Q: What does PBEsol give for a freestanding sheet of TiZr2S6?
A: The ionization potential (IP) is 6.15 eV.

Q: What does PBE give for calcium acetylide-I in I4/mmm, no. 139?
A: The lowest zone-centre optic mode frequency (negative when imaginary) is 213.7 cm^-1 and the one-third of the trace of the high-frequency dielectric tensor is 3.956.

Q: What does GW (G0W0 from PBE) give for A-type lanthana?
A: The calculated bandgap is 5.15 eV.
In the lab, La2O3 (P-3m1) shows a band gap of 5.5 eV.

Task: estimate the r2SCAN result for HfVSn2S8 in C2/m, no. 12 (on the lattice of TiVSn2S8).
Answer: magnetic moment per atom 0.09 μ_B/atom

Q: What does PBE+D3 give for LiBiF4 in R-3m?
A: The bulk modulus is 50 GPa.

Task: estimate the LDA result for Ta3NbO10 in Pm, no. 6 (+0.8% biaxial strain in the (001) plane).
Answer: calculated lowest direct bandgap 2.667 eV

Q: What does PET-OMat-S (machine-learned potential) give for Fe5NiO8 in R-3m, no. 166 (+0.5% biaxial strain in the (0001) plane) (remark: not the ground state)?
A: The volume per atom is 11.1 Å³ per atom.

Q: What does PBE+D3 give for Cs2PbSnBr6 in P4/mmm, no. 123 (+2.4% biaxial strain in the (110) plane, other dimensions held)?
A: The calculated lowest direct bandgap is 1.331 eV.

Task: estimate the rev-vdW-DF2 result for GePb4C5 in R3m, no. 160.
Answer: DOS within ~0.2 eV of E_F 0.447 states/eV per atom

Q: What does GLLB-SC give for In2AlGaO6 in R3, no. 146?
A: The calculated lowest direct bandgap is 4.309 eV.

Task: estimate the PBEsol result for Hf2RuNi in P4/mmm, no. 123 (+2% biaxial strain in the (001) plane, other dimensions held).
Answer: DOS within ~0.2 eV of E_F 0.718 states/eV per atom and average in-plane stress (tensile positive) 8.117 GPa

Q: What does PBE give for MgCd3Te4 in Amm2, no. 38 (remark: doubtful)?
A: The one-third of the trace of the high-frequency dielectric tensor is 7.907 and the directionally averaged long-wavelength refractive index is 2.812.

Q: What does MACE-MPA-0 (machine-learned potential) give for CuIn2O4 in Fd-3m, no. 227?
A: The volume per atom is 13.2 Å³ per atom.
In experiments on CuIn2O4 (I4/mmm), the volume is 13.51 Å³/atom (diffraction).

Task: estimate the LDA result for aluminum antimonide in F-43m, no. 216.
Answer: one-third of the trace of the high-frequency dielectric tensor 11.77, directionally averaged long-wavelength refractive index 3.431 and linear birefringence (e-ray index minus o-ray index) 0.000
In the lab, it shows an electronic permittivity of 10.24 (300 K) and a refractive index of 3.2 (298 K).

Task: estimate the RPBE result for InSc3O6 in Cm, no. 8.
Answer: m_h* (harmonic average over directions) 2.835 mₑ

Task: estimate the PET-MAD-S 1.6 (machine-learned potential) result for ZrTiPd2Sn2 in P-4m2 (at 2 GPa) (remark: without LO-TO splitting).
Answer: top zone-centre optical mode 229 cm^-1

Task: estimate the PBEsol result for CsRbTiCl6 in F-43m, no. 216 (remark: doubtful).
Answer: m_e* 2.39 mₑ

Task: estimate the LDA result for tetragonal hafnia (-3.6% biaxial strain in the (100) plane).
Answer: volume per atom 10.1 Å³ per atom
In the lab, unstrained HfO2 (P21/c) shows a volume of 11.53 Å³/atom (diffraction).

Q: What does PBEsol give for InAl2As3 in I-4m2, no. 119?
A: The formation enthalpy is -0.34 eV per atom.

Q: What does r2SCAN give for SbFeO2F2 in C2/c, no. 15 (+1% biaxial strain in the (100) plane) (remark: doubtful)?
A: The m_h* (harmonic average over directions) is 1.335 mₑ.

Task: estimate the PBE+D3 result for β-silicon nitride (started as P63/m).
Answer: calculated bandgap 4.15 eV
When Si3N4 (amorphous) is measured, the band gap is 5.0 eV (approximate value).

Task: estimate the PBE result for Pd2Ni2GeSi3 in Pm (+1.5% uniaxial strain along [001], other dimensions held).
Answer: mean nearest-neighbour (NN) spacing 2.368 angstrom, shortest Ge–X distance (X in the first shell) 2.436 angstrom and longest center-to-vertex distance in the Ge coordination polyhedron 2.697 angstrom

Q: What does LDA give for LaNdB8C4 in I4/mmm, no. 139 (remark: not the ground state)?
A: The volume per atom is 9.0 Å³ per atom.

Q: What does r2SCAN give for cadmium tetraphosphide in P41212, no. 92?
A: The m_e* is 0.88 mₑ.